formula  space group  system  functional  remark  result  lab value
TaMoS2Se2  P3m1  at 4.5 GPa  LDA  -  D(E) averaged from about 0.2 eV below to about 0.2 eV above E_F 0.446 states/eV per atom  -
SiGeO4  Cmmm  -  HSEsol  -  calculated E_gap 5.07 eV  -
Mo5N6Zr  C2/m  -  GGA-PBE  -  mean Mo-site bond distance (CN = 6) 2.186 angstrom  -
Ga3P2Sb  I-4m2  -  GGA-PBEsol  -  volume 22.7 Å³/atom  -
BaSi  Cmcm  biaxial ε_∥ = -3%, (001) plane  GGA-PBEsol  -  lattice parameter a 4.831 angstrom; b 11.60 angstrom; c lattice constant 4.146 angstrom; ρ_calc 4.727 g/cc; mean nearest-neighbour distance 2.904 angstrom; shortest Ba–X distance (X in the first shell) 3.336 angstrom  BaSi (Cmcm): a = 5.028, b = 11.929, c = 4.131 Å (diffraction, on the paper's own axes); unstrained BaSi (Cmcm): density 4.433 g/cm³ (X-ray)
O8SiSnZr2  Pmmm  keeping the Ge2SnSiO8 lattice  GGA-PBEsol  -  mean nearest-neighbour distance 1.856 angstrom; mean Zr-site bond distance (CN = 6) 1.988 angstrom  -
Hf4C3N  Pm-3m  -  MACE-MPA-0 (machine-learned potential)  -  polycrystalline P-wave velocity 6.760 km s⁻¹; transverse sound velocity v_t of the polycrystalline aggregate 4.083 km s⁻¹; θ_D from elastic constants 583.3 K  -
SSeZr  R3m  -  GFN1-xTB (tight binding)  doubtful: it relaxed to a cell whose proportions differ from the given one's by over 8%  volume 22.3 Å³/atom  -
PdS2  I41/amd  -  GGA-PBE  -  volume 22.0 Å³/atom  PdS2 (Pbca): volume 18.99 Å³/atom (diffraction)
Cl2Cu  P4/mmm  -  PBE+D3  doubtful: it includes the strain energy of another functional's geometry  formation energy per atom -0.30 eV/atom  Cl2Cu (C2/m): formation enthalpy -220.1 kJ/mol (298 K)
Nb2AsP  Imm2  -1.5% biaxial strain in the (001) plane  LDA  -  longest center-to-vertex distance in the P coordination polyhedron 2.510 angstrom; relative change in the (001) interplanar spacing 1.567 %  -
Li2FeP2Te6  P312  -  PET-OMat-S (machine-learned potential)  -  formation energy per atom -0.21 eV/atom  -
Co2Ni3Si10  R-3m  -  GGA-PBE  -  D(E) averaged from about 0.4 eV below to about 0.4 eV above E_F 0.216 states/eV per atom  -
MgPbS2  R3m  -  LDA  -  calculated E_g (direct) 1.614 eV  -
anatase O2Ti  -  biaxial ε_∥ = -1%, (110) plane  RPBE  without LO-TO splitting  highest phonon wavenumber at q = 0 (without LO–TO splitting) 592 1/cm  unstrained O2Ti (anatase, I41/amd): highest zone-centre phonon 639 cm⁻¹ (powder, Raman)
Sn3Si7  I-4m2  +0.75% uniaxial strain along [001]  GFN1-xTB (tight binding)  -  strain energy 0.339 meV per atom; σ_uniaxial (tensile > 0) 0.471 GPa  -
MoS3TeZr  P3m1  -  LDA  -  D(E) averaged from about 0.2 eV below to about 0.2 eV above E_F 0.623 states/eV per atom  -
MoO3  Cmcm  external pressure of 1 GPa  LDA  doubtful: the gap is so narrow that the bands may be crossed or inverted  calculated E_g (direct) 0.870 eV  MoO3 (orthorhombic alpha-MoO3, Pnma): smallest direct gap 3.2 eV (nanostructure, diffuse reflectance spectroscopy)
SrZn2Ge2  I4/mmm  -  GGA-PBE  -  D(E) averaged from about 0.2 eV below to about 0.2 eV above E_F 0.226 states/eV per atom  -
FeNi2  Cmmm  (100) plane strained biaxially by +1.5%, remaining dimensions unchanged  GGA-PBE  -  net spin moment 1.36 μB/atom  unstrained FeNi2 (alloy, Fm-3m): saturation moment per atom 1.444 μB (2 K, SQUID)
Ga4TeSe2S  P3m1  +3% biaxial strain in the (0001) plane  PET-MAD-S 1.6+D3(BJ) (machine-learned potential)  -  volume 26.0 Å³/atom  -
Bi3SbTe6  -  sheet, under an in-plane biaxial strain of +3.2%  r²SCAN  -  strain energy 14.79 meV per atom; avg. in-plane σ_2D (tension > 0) 2.100 N/m  -
O2Si  Pna2_1  uniaxial [001] strain of -1.5%  HSE06@PBE  -  calculated E_gap 7.45 eV  unstrained O2Si (phase not stated): band gap 9.0 eV (300 K)
CaHf2O6Sr  P4/mmm  external pressure of 3 GPa  GGA-PBE  -  lattice parameter a 5.793 angstrom; c lattice constant 4.095 angstrom; ρ_calc 7.016 g/cc; mean nearest-neighbour distance 2.217 angstrom; shortest Hf–X distance (X in the first shell) 2.048 angstrom; longest center-to-vertex distance in the Hf coordination polyhedron 2.048 angstrom  -